Computed values

Task: estimate the PBEsol result for Mg2TiSiO6 in R3.
Answer: hole effective mass m_h* harmonically averaged over directions 1.636 mₑ, Hill-averaged shear modulus G_H 102.0 GPa, modulus of elasticity (Hill average) 258.6 GPa, C11 372.8 GPa and C12 153.1 GPa

Task: estimate the PBE+D3(BJ) result for ZnGeN2 in P-6m2 (at 8 GPa).
Answer: density of states within about 0.2 eV of the Fermi energy 0.302 states/eV per atom

Q: What does HSE06@PBE give for a 2D slab of Hf₂PtS₅Se (uniaxial strain ε_yy = -1%, y in-plane and ⊥ shortest lattice vector) (remark: doubtful: the result may have an error that comes from the set-up or the analysis)?
A: The theoretical energy band gap is 1.85 eV.

Q: What does PET-OMat-S (machine-learned potential) give for trigonal RbAgCl₂ in P-3m1 (remark: without LO-TO splitting)?
A: The maximum zone-center phonon frequency (no LO-TO splitting) is 165 cm⁻¹.

Q: What does PET-OMat-S+D3(BJ) (machine-learned potential) give for zinc blende gallium(III) antimonide in F-43m (+1.5% biaxial strain parallel to (110))?
A: The strain energy E_s is 4.140 meV/atom and the half-trace of the in-plane stress tensor (compression negative) is 1.530 GPa.

Q: What does CHGNet 0.3.0 (machine-learned potential) give for L12 Pt₃Zn?
A: The bulk modulus B_0 is 209 GPa.

Q: What does PBE give for trigonal Al₂BAs₃ in P3m1 (in the unit cell of Ga₂BAs₃)?
A: The C33 is 182.8 GPa, the C44 is 41.67 GPa, the isotropic Poisson ratio (VRH) is 0.246, the longitudinal sound velocity v_l (polycrystalline) is 5.937 km s⁻¹, the aggregate shear-wave velocity V_S is 3.444 km s⁻¹ and the θ_D^el is 416.4 K.

Q: What does rev-vdW-DF2 give for 1T-palladium diselenide?
A: The formation enthalpy is -0.30 eV atom⁻¹.

Q: What does PBE give for alpha-magnesium metal (+2% biaxial strain parallel to (0001))?
A: The density of states within about 0.2 eV of the Fermi energy is 0.415 states/eV per atom, the average v_F is 10.30 10⁵ m/s, the strain energy E_s is 4.250 meV/atom and the half-trace of the in-plane stress tensor (compression negative) is 1.446 GPa.

Q: What does PBEsol give for trigonal Rb₂PtC₂ in P-3m1 (in the unit cell of K₂PtC₂) (remark: doubtful)?
A: The mean high-frequency relative permittivity is 7.887 and the mean long-wavelength refractive index is 2.808.

Q: What does PBEsol give for trigonal MgHgZnO₃ in P3m1?
A: The Hill-averaged shear modulus G_H is 26.04 GPa, the modulus of elasticity (Hill average) is 72.58 GPa, the C11 is 146.4 GPa, the C12 is 91.39 GPa, the C13 is 84.18 GPa and the C33 is 225.2 GPa.

Q: What does PBE give for V2CrB2 in P4/mbm?
A: The volume per atom is 9.6 Å³/atom.

Task: estimate the MACE-MPA-0 (machine-learned potential) result for monoclinic YSc₃In₂N₆ in Cm.
Answer: bulk modulus B_0 166 GPa

Q: What does SevenNet-l3i5 (machine-learned potential) give for tetragonal Pb₂TiTaO₆ in P4/mmm?
A: The lowest Γ-point phonon frequency excluding acoustic modes (imaginary reported as negative) is 23.35 cm⁻¹.

Task: estimate the PBE result for orthorhombic Pr₂V₉Rh₂Pd in Cmcm.
Answer: a-axis length 12.81 Å, b-axis lattice constant 8.109 Å and lattice constant c 9.062 Å

Experiment gives TiP (P63/mmc) a density of 4.27 g/cm³ (X-ray).
Q: What does PBEsol give for cubic titanium monophosphide in Fm-3m?
A: The ρ is 4.366 g cm⁻³, the mean nearest-neighbour (NN) spacing is 2.466 Å, the a-axis length is 4.932 Å and the ⟨d⟩ from the P site to its 6 NNs is 2.466 Å.

Q: What does r²SCAN give for tetragonal Ba₃ZrTi₂O₉ in P4/mmm (in the unit cell of Pb₃ZrTi₂O₉)?
A: The mean nearest-neighbour (NN) spacing is 2.144 Å and the ⟨d⟩ from the Ba site to its 12 NNs is 2.844 Å.

Q: What does SevenNet-0 (machine-learned potential) give for monoclinic PbSi₃C₂Ge₂ in Pm (+2% strain applied along the [001] axis)?
A: The strain energy E_s is 1.822 meV/atom and the axial stress under uniaxial loading (tensile positive) is 1.681 GPa.

When PbZrO3 (Pbam) is measured, the density is 8.3 g/cm³.
Task: estimate the rev-vdW-DF2 result for tetragonal lead zirconium oxide in P4mm.
Answer: ρ 7.846 g cm⁻³, mean nearest-neighbour (NN) spacing 2.150 Å, a-axis length 4.145 Å, lattice constant c 4.266 Å and mean radius of the first coordination shell around the zirconium site 1.988 Å

Q: What does HSE06 give for MgZn3S2Se2 in P3m1 (-2.25% uniaxial strain along [0001], other dimensions held)?
A: The theoretical smallest valence-to-conduction band gap at the same k-point is 2.709 eV.

Q: What does PBEsol give for rhombohedral rhenium(VI) chloride in R-3 (external pressure of 4 GPa)?
A: The density of states within about 0.2 eV of the Fermi energy is 0.558 states/eV per atom, the spin polarization near the Fermi level is 51.51 % and the maximum spin magnetic moment on a single atom is 0.769 μB.

Q: What does PET-OMat-S (machine-learned potential) give for cubic PdNi₃ in Fm-3m (external pressure of 12 GPa)?
A: The volume per atom is 11.4 Å³/atom.

Q: What does HSE06@PBE give for α-lithium hexahydroaluminate (+3% axial strain along [0001] at fixed cross-section)?
A: The theoretical smallest valence-to-conduction band gap at the same k-point is 4.831 eV.

Q: What does r2SCAN+rVV10 give for trigonal HfZrCN in P3m1?
A: The theoretical energy band gap is 0.00 eV.

Q: What does MACE-MPA-0 (machine-learned potential) give for rhombohedral NaSr₃BiO₆ in R-3c (+2.4% strain applied along the [1-100] axis)?
A: The volume per atom is 16.1 Å³/atom.

When YAlO3 (P63/mmc) is measured, the volume is 12.34 Å³/atom (diffraction).
Q: What does PBE give for rhombohedral yttrium monoaluminate in R-3c?
A: The volume per atom is 10.3 Å³/atom.

Q: What does optB86b-vdW give for trigonal Pb₂HgSe₃ in P-3m1 (remark: doubtful: it includes the strain energy of another functional's geometry)?
A: The formation enthalpy is -0.18 eV atom⁻¹.

Task: estimate the PBE result for tetragonal LiPd₂Tl in I4/mmm.
Answer: density of states within about 0.2 eV of the Fermi energy 0.256 states/eV per atom and average v_F 9.620 10⁵ m/s

As measured, unstrained LaAlO3 (perovskite, R-3c) has a band gap of 5.6 eV.
Q: What does PBEsol+SOC give for cubic LaAlO3 in Pm-3m (+2% biaxial strain in the (001) plane)?
A: The theoretical energy band gap is 3.01 eV.

In the lab, ZnTe (F-43m) shows a longitudinal speed of sound of 3.8 km/s (298 K). In the lab, ZnTe (cubic, F-43m) shows a Debye temperature of 225 K (single crystal).
Q: What does PBE give for B1 zinc telluride?
A: The longitudinal sound velocity v_l (polycrystalline) is 3.482 km s⁻¹, the aggregate shear-wave velocity V_S is 1.734 km s⁻¹ and the θ_D^el is 200.7 K.

Q: What does PBE give for rhombohedral Sc₄InN₅ in R-3m?
A: The hole effective mass m_h* harmonically averaged over directions is 0.398 mₑ.

Task: estimate the r²SCAN result for monoclinic ZrSnO₄ in C2 (+1.5% biaxial strain parallel to (001)).
Answer: strain energy E_s 0.148 meV/atom and half-trace of the in-plane stress tensor (compression negative) 0.287 GPa